At the HSE06 hybrid DFT level, a Sn dopant on an In site (Sn(In)) in Ag₂BiInS₄ (Pmn2₁, #31) (1 out of 4) shows a calculated maximum gap around the Fermi energy of 0.905 eV, a calculated energy of the lowest unoccupied state relative to the highest occupied state of 0.233 eV, a total spin moment ms of the cell of 1 μ_B and a maximum site-projected spin moment of 0.142 μ_B.
At the r2SCAN meta-GGA level, a Ti dopant on a Nb site (Ti(Nb)) in NbS (P3̄m1, #164) (1 out of 18) shows an energy of substitution of -1.18 eV.
According to r2SCAN meta-GGA, Y₂Cr₃FeCo₂C₂ (Fmmm, #69) (remark: not the ground state; doubtful) has a VRH shear modulus G of 60.44 GPa, a Young's modulus (Voigt–Reuss–Hill average) of 157.4 GPa, an excess enthalpy over a mechanical mixture of P4/mmm YFe₂CoC and P4/mmm YCr₂CoC of -11.31 meV/atom, a Poisson's ratio (Hill) of 0.302, a longitudinal wave velocity of the polycrystalline aggregate of 5.646 km/s and a transverse wave speed cT in a polycrystalline solid of 3.006 km/s.
According to HSE06 hybrid DFT, a neutral vacant Cd site (Va(Cd)) in CdHg₂ZnTe₄ (P1, #1) (32 atoms/cell) has a calculated maximum gap around the Fermi energy of 0.835 eV and a calculated energy of the lowest unoccupied state relative to the highest occupied state of 0.000 eV.
At the mBEEF level, the MoPtNi₂(100) surface (I4/mmm, #139) (thickness t = 5.6 Å) (remark: doubtful: it includes the strain energy of another functional's geometry) shows a surface energy σ of 2.55 J/m^2.
According to DFT (PBEsol), Ge₅Si₃C₂ (Imm2, #44) has a bulk elastic modulus of 104 GPa.
According to r2SCAN meta-GGA, Mg₂Ag₄Ga₂OF₁₃ (Pm, #6) (long dopant–dopant distance) has a calculated maximum gap around the Fermi energy of 1.853 eV and a calculated energy of the lowest unoccupied state relative to the highest occupied state of 0.147 eV.
According to HSE06 hybrid DFT, Ag₄SnSiS₂Te₄ (Cm, #8) has a ΔHf of -0.23 eV/atom.
At the DFT (PBEsol) level, the Co₃PtNi₂(112̄0) surface (P3m1, #156) (thickness t = 7.7 Å) shows a net magnetic moment μ of 1.16 Bohr magnetons per atom.
According to HSE06 hybrid DFT, a neutral C vacancy (next to 3 Nb and 1 Si) in NbTi2Si2C5 (P3m1) (30-atom cell, from the pure elements) (remark: doubtful: it includes the strain energy of another functional's geometry) has a defect formation enthalpy ΔHf of 0.95 eV.
According to DFT (PBEsol), a neutral vacant Ti site (Va(Ti)) (8-fold site) in Ti₂Te₃ (R3̄, #148) (30-atom supercell, Te-rich conditions) has a defect formation enthalpy ΔHf of -0.59 eV.
At the rev-vdW-DF2 level, HfZr₂Se₂Te₄ (Cm, #8) shows an electronic DOS in a window of about ±0.4 eV centered on the Fermi energy of 0.296 states/eV per atom.
According to HSE06 hybrid DFT, Y₃Sb (P1, #1) has an electronic DOS in a window of about ±0.4 eV centered on the Fermi energy of 0.944 states/eV per atom.
According to DFT-LDA, the (110) surface of Ag2PdO2 (C2/m) (11.3 Å film) has an ionization potential (IP) of 5.75 eV.
At the SevenNet-0 (machine-learned potential) level, a neutral vacant Sn site (Va(Sn)) (site 4 of 4) in MgCdSn₄O₆ (Cm, #8) (36-atom simulation cell, with respect to the elemental phases) (remark: doubtful: it includes the strain energy of another functional's geometry) shows a defect formation enthalpy ΔHf of 1.88 eV.
At the r2SCAN meta-GGA level, a neutral Hg antisite on the S site (Hg(S)) in HgZn₃STe₃ (P3m1, #156) (32 atoms/cell) shows an average outward displacement of the defect's nearest neighbors of 0.200 Å and a max. displacement of host atoms of 0.375 Å.
At the r2SCAN meta-GGA level, Y2TaNb3Ge4 (C222) shows a mean nearest-neighbour (NN) distance of niobium for a coordination number of 8 of 2.765 Å.
According to HSE06 hybrid DFT, SrIr2Ge2 (I4/mmm) has an electronic DOS in a window of about ±0.4 eV centered on the Fermi energy of 0.216 states/eV per atom.
According to v2-sregTM, a neutral As antisite on the Bi site (As(Bi)) in Ti₆Bi₂As (P31m, #157) (27 atoms/cell) has an electronic DOS in a window of about ±0.4 eV centered on the Fermi energy of 0.938 states/eV per atom.
According to rVV10, Ge₅Se₆ (C2/m, #12) (remark: doubtful: it includes the strain energy of another functional's geometry) has a ΔHf of -0.16 eV/atom.
According to r2SCAN meta-GGA, a (110) film of Ta3W (about 9 Å thick, with V for the outermost W) has an electronic DOS in a window of about ±0.2 eV centered on the Fermi energy of 1.150 states/eV per atom.
At the r2SCAN-L level, a neutral vacant Si site (Va(Si)) (6-fold site) in Nb₁₀Si₇ (P3̄1m, #162) (34 atoms/cell) (remark: doubtful: the average over energy may be far from the value at the Fermi level itself, and can even change the other way) shows an electronic DOS in a window of about ±0.4 eV centered on the Fermi energy of 0.607 states/eV per atom.
At the GAM level, a Sn dopant on a Sb site (Sn(Sb)) (site 2 of 5) in In₄Ga₄As₃Sb₅ (Pmm2, #25) (1 out of 10) (remark: doubtful) shows a total spin moment ms of the cell of 0.170 μ_B and a maximum site-projected spin moment of 0.021 μ_B.
According to r2SCAN meta-GGA, the AcCN₂F(010) surface (P2₁/m, #11) (thickness t = 6.2 Å) has an ionization potential (IP) of 4.88 eV.
According to r2SCAN meta-GGA, the HfWO₄(100) surface (P4/nmm, #129) (thickness t = 7.1 Å) has a mean nearest-neighbor separation of 2.007 Å, a slab thickness d between the centres of the outermost atoms of 5.972 Å and a minimum distance between any two atoms of 1.960 Å.
According to rVV10, a sheet of Mn2SnS6 (C2/m) (2 layers) has a calculated bandgap energy of 0.24 eV.
According to HSE06 hybrid DFT, the (100) surface of PbSnS2 (Pmmn) (6.2 Å film) (remark: doubtful) has a work function of 3.92 eV. As measured, Sn0.5Pb0.5S (alloy, orthorhombic layered (SnS type), Pnma) has a work function of 4.2 eV (film, (100) face, UPS).
According to HSE06 hybrid DFT, Co₂Pd₄Ni₅ (C2/m, #12) (remark: doubtful: the cells may be in different spin or electronic states, so their differences needn't come from the stated change) has an electronic DOS in a window of about ±0.4 eV centered on the Fermi energy of 0.329 states/eV per atom and a spin polarization P close to the Fermi level of -31.68 %.
At the rev-vdW-DF2 level, In₃Al₃P₄Sb₂ (P1, #1) shows a calculated energy of the lowest unoccupied state relative to the highest occupied state of 0.000 eV.
According to DFT (PBEsol), WPt₅ (Cmmm, #65) has a lowest zone-center optical phonon frequency (negative if imaginary) of 93.72 1/cm.
At the PET-OMat-S (machine-learned potential) level, HfW2TiO8 (Immm) (remark: doubtful: it relaxed to a cell whose proportions differ from the given one's by over 8%; without LO-TO splitting) shows a top zone-centre optical mode of 750 1/cm.
According to vdW-DF3-opt2, a neutral Bi antisite on the In site (Bi(In)) (site 2 of 3) in In₅Sn₂Bi₄ (P2/m, #10) (33-atom simulation cell, with respect to the elemental phases) (remark: doubtful: it includes the strain energy of another functional's geometry) has a defect formation enthalpy ΔHf of 0.21 eV.